First-principles data

When rhombohedral YFe3 (R-3m) is calculated with vdW-DF2, the m_spin(Y) is 0.33 Bohr magnetons and the m_spin(Fe) is 2.31 Bohr magnetons. Experiment gives it an ordered moment of 1.77 μB (polycrystal, for Fe, 2 K, mean over Fe sites).